TlSbF6 (space group R-3) by DFT (r2SCAN) → electronic permittivity by r2SCAN 2.51
As₂O₅ (diarsenic pentoxide) (space group C2/c) by DFT (r2SCAN) → electronic permittivity by r2SCAN 3.68
NaNbF6 (space group R-3) by DFT (r2SCAN) → electronic permittivity by r2SCAN 1.89
beta-Ga2O3 (space group C2/m) by DFT (r2SCAN) → electronic permittivity by r2SCAN 3.76; vs experiment: electronic permittivity 3.57 (β)
CdPb₂O₂I₂ (space group C2/m) by DFT (r2SCAN) → electronic permittivity by r2SCAN 5.78
CdMgRb₄O₄ (space group I222) by DFT (r2SCAN) → electronic permittivity by r2SCAN 3.17
AgRbCl₂ (space group R-3m) by DFT (r2SCAN) → electronic permittivity by r2SCAN 2.25
SrLiBr₂Cl (space group Pnma) by DFT (r2SCAN) → electronic permittivity by r2SCAN 3.20
SrB2O4 (space group Pbcn) by DFT (r2SCAN) → electronic permittivity by r2SCAN 2.64
W₂ScCsO₈ (space group P-3m1) by DFT (r2SCAN) → electronic permittivity by r2SCAN 2.84
BiTlCl₆ (space group C2/m) by DFT (r2SCAN) → electronic permittivity by r2SCAN 4.30
Ca2(PO4)I (space group Pbcm) by DFT (r2SCAN) → electronic permittivity by r2SCAN 3.48
La2HfSe5 (space group Pnma) by DFT (r2SCAN) → electronic permittivity by r2SCAN 9.32
SnCaN₂ (space group R-3m) by DFT (r2SCAN) → electronic permittivity by r2SCAN 6.68
BaCO3 (space group R3m) by DFT (r2SCAN) → electronic permittivity by r2SCAN 2.78
AlPO₄ (aluminum orthophosphate) (space group Cmcm) by DFT (r2SCAN) → electronic permittivity by r2SCAN 2.81; vs experiment: AlPO4 (P3221): electronic permittivity 2.35 (along c, optical value quoted from Weber's handbook)